According to LDA, Hf5C2N3 (space group R-3m) has an electronic density of states near the Fermi level (within about 0.2 eV) of 0.224 states/eV per atom.

At the PBE+D3(BJ) level, NiTe (nickel(II) telluride) (space group #166) shows an electronic density of states near the Fermi level (within about 0.2 eV) of 0.558 states/eV per atom and an average band velocity magnitude at E<sub>F</sub> of 6.220 10⁵ m/s.

According to WC, NbN (niobium nitride) (space group #225) has an electronic density of states near the Fermi level (within about 0.2 eV) of 0.479 states/eV per atom and an average band velocity magnitude at E<sub>F</sub> of 8.431 10⁵ m/s.

According to PBE+rVV10L, LaFeO3 (space group R-3c) (started as R-3c) has an electronic density of states near the Fermi level (within about 0.2 eV) of 0.536 states/eV per atom, a DOS spin polarization near E<sub>F</sub> of -63.11 % and a largest single-site spin moment (m<sub>max</sub>) of 2.628 Bohr magnetons. Experiment gives LaFeO3 (orthorhombic perovskite, Pnma) an ordered moment of 4.6 μB (for Fe).